Computed values

[vdW-DF-cx] hexagonal SbVS₄ (P-6m2), AFM, alternating (0001) planes: electronic density of states near the Fermi level (within about 0.4 eV) = 0.536 states/eV per atom, highest spin magnetic moment among all atomic sites = 0.741 μB
[r²SCAN+rVV10] GeBiSbTe₄, nanosheet (remark: doubtful): valence band maximum below the vacuum level = 5.4 eV
[r²SCAN+D3(BJ)] AuAlO2 (P4/mmm): unit cell dimension a = 3.588 Å, lattice constant c = 3.857 Å, volumetric mass density = 8.558 g cm⁻³, average nearest-neighbour interatomic distance = 2.004 Å
[GGA-PBE] cubic ZnS: volumetric mass density = 4.012 g cm⁻³, average nearest-neighbour interatomic distance = 2.357 Å, unit cell dimension a = 5.444 Å, minimum nearest-neighbour distance for Zn = 2.357 Å; vs experimental value: density 4.087 g/cm³ (cubic (-43m), single crystal), a = 5.41 Å (cubic, 300 K)
[rev-vdW-DF2] PI3 (R-3), -1.5% uniaxial strain along [1-100]: E(ε) − E(0) = 0.659 meV atom⁻¹, uniaxial normal stress (compression negative) = -0.364 GPa
[GGA-PBE] hexagonal GaBAs₂ (P-6m2), lattice parameters set to GaBP₂ values: computed band gap E_g = 0.6 eV
[LDA] trigonal Cd₃S₂Te (P3m1), (0001) biaxial strain, ε = -1%: (0001) out-of-plane strain = 0.895 %
[r²SCAN+rVV10] trigonal CdH₂O₂ (P-3m1), +1.5% uniaxial strain parallel to [11-20]: mean strain normal to the load axis = -0.510 %
[r²SCAN] MgZn3O4 (P3m1), +2.4% biaxial strain in the (11-20) plane (remark: without LO-TO splitting): highest-frequency Γ mode without LO–TO splitting = 591 1/cm
[GGA-PBE] monoclinic ordered In₀.₇₅Al₀.₂₅As (Cm), -1% uniaxial strain parallel to [100]: unit cell dimension a = 14.07 Å, lattice parameter b = 4.291 Å, lattice constant c = 7.439 Å, volumetric mass density = 5.037 g cm⁻³, average nearest-neighbour interatomic distance = 2.569 Å, minimum first-shell distance around In = 2.637 Å
[GGA-PBE] hexagonal CuZn₃ (P6₃/mmc): computed band gap E_g = 0.0 eV
[GGA-PBEsol] AlNbRu6 (P4/mmm): electronic density of states near the Fermi level (within about 0.2 eV) = 1.282 states/eV per atom
[GFN1-xTB (tight binding)] monoclinic ordered Ge₀.₅Si₂.₅N₄ (Pm), -3.6% (001) biaxial strain, out-of-plane dimension fixed: computed band gap E_g = 4.6 eV
[LDA] monoclinic Sc₂InN₃ (C2/m), +1.6% (001) biaxial strain, out-of-plane dimension fixed: average nearest-neighbour interatomic distance = 2.216 Å, minimum first-shell distance around Sc = 2.161 Å, longest Sc bond length in the first coordination shell = 2.278 Å
[GGA-PBEsol] Pt3Ni3Sb2 (P-4m2): unit cell dimension a = 3.851 Å, lattice constant c = 7.851 Å, volumetric mass density = 14.33 g cm⁻³, average nearest-neighbour interatomic distance = 2.697 Å
[PET-MAD-S 1.6 (machine-learned potential)] monoclinic Ta₂Nb₂CN₃ (Cm), -1.5% uniaxial strain parallel to [100]: V/N = 11 Å^3/atom
[optB88-vdW] ZnSc₂O₄ spinel: directionally averaged hole effective mass (harmonic mean) = 0.975 m_e
[GGA-PBE] monoclinic In₂AlPSb₂ (Cm), +1.6% (001) biaxial strain, out-of-plane dimension fixed: average nearest-neighbour interatomic distance = 2.676 Å, minimum first-shell distance around P = 2.464 Å, longest P bond length in the first coordination shell = 2.687 Å
[GGA-PBE] hexagonal ZrWO₂ (P-6): computed band gap E_g = 0.0 eV
[GGA-PBE] Cs2Sn4Cl5Br5 (Cm) (remark: without LO-TO splitting): highest-frequency Γ mode without LO–TO splitting = 227 1/cm
[LDA] hcp Pb (remark: doubtful): avg. Fermi velocity v_F = 10.68 10⁵ m/s
[TPSS] rhombohedral Ga₄PbSi (R3m), +1% uniaxial strain parallel to [0001]: electronic density of states near the Fermi level (within about 0.2 eV) = 0.421 states/eV per atom
[SevenNet-l3i5 (machine-learned potential)] orthorhombic YNbCoAu (Amm2), -0.75% uniaxial strain parallel to [001]: E(ε) − E(0) = 0.086 meV atom⁻¹, uniaxial normal stress (compression negative) = -0.194 GPa
[GGA-PBEsol] fluorite CdF₂, -1.5% uniaxial strain parallel to [110]: m_e* = 0.37 m_e; vs experimental value: unstrained CdF2 (Fm-3m): electron mass 0.4 m_e
[SCAN] tetragonal BaPb₂Sn₃O₉ (P4/mmm): computed smallest valence-to-conduction band gap at the same k-point = 2.330 eV
[PW91] D03 Cu₃Sn: computed band gap E_g = 0.0 eV; vs experimental value: Cu3Sn (Cmcm): band gap 0 eV (metallic, no gap)
[SevenNet-l3i5 (machine-learned potential)] alpha-quartz GeO₂: V/N = 14 Å^3/atom; vs experimental value: volume 13.54 Å³/atom (298 K, diffraction)
[TPSS] Ba2SnPbO6 (P4/mmm), P4/mmm order with 33% unlike pairs (remark: doubtful: it includes the strain energy of another functional's geometry): energy relative to the ordered Fm-3m structure = 6.638 meV atom⁻¹
[GGA-PBEsol] RbCuVN2 (P-4m2): net magnetization = 0.2 Bohr magnetons per atom
[PBE+D3(BJ)] tetragonal CaH₂ (P4/nmm), at p = 16 GPa: V/N = 9 Å^3/atom; vs experimental value: CaH2 (Pnma) at ambient pressure: volume 11.98 Å³/atom (diffraction)
[HSE06@PBE] tetragonal LaLuAl₂O₆ (P4/mmm): computed band gap E_g = 4.9 eV
[GGA-PBEsol] monoclinic ScGa₃O₆ (Cm), (001) biaxial strain, ε = +1.6%: longest Sc bond length in the first coordination shell = 2.383 Å, (001) out-of-plane strain = -1.298 %